First-principles data

| crystal | symmetry | functional | volume per atom [Å^3/atom] | measured |
|---|---|---|---|---|
| BaAg$_{2}$SnS$_{4}$ | #23 | r2SCAN meta-GGA | 25.4 | volume = 24.78 Å³/atom (diffraction) |
| Na3Ba2SrAs2P | Amm2 | r2SCAN+rVV10 | 28.3 | - |
| rhombohedral Cs2CeCu3F12 | #166 | r2SCAN meta-GGA | 17.1 | - |
| SrAuZn$_{2}$Si | #44 | r2SCAN meta-GGA | 19.8 | - |
| Sr$_{2}$PdZn$_{5}$ | #63 | r2SCAN meta-GGA | 21.1 | - |
| Mg$_{2}$PtIn$_{8}$ | #123 | r2SCAN meta-GGA | 23.5 | - |
| ScFe$_{6}$In$_{6}$ | #71 | r2SCAN meta-GGA | 17.2 | - |
| BaCaWF7 | P21/c | r2SCAN+U | 15.2 | - |